Benchmark for C14H14Cl2N2OZn (P-1)

Volume
- calculated, r2SCAN+D3(BJ): 10.56 Å³/atom
- calculated, rVV10: 10.57 Å³/atom
- calculated, HSE06+D3: 10.84 Å³/atom
- calculated, r2SCAN+D3(BJ)-ATM: 10.67 Å³/atom
- calculated, r2SCAN+rVV10: 10.45 Å³/atom
- measured: 11.29 Å³/atom (293 K, diffraction)